Simulation summary

Crystal & Symmetry & experiment & Theory & Formation energy [eV per atom] \\
\hline
Mg₃NiO₄ & I4/mmm & - & r2SCAN+U+rVV10 & -2.61 \\
NdOF & Pnma & NdOF (R-3m): formation enthalpy = -1202 kJ/mol (powder, 298 K, oxide melt drop solution calorimetry) & r2SCAN+rVV10 & -4.14 \\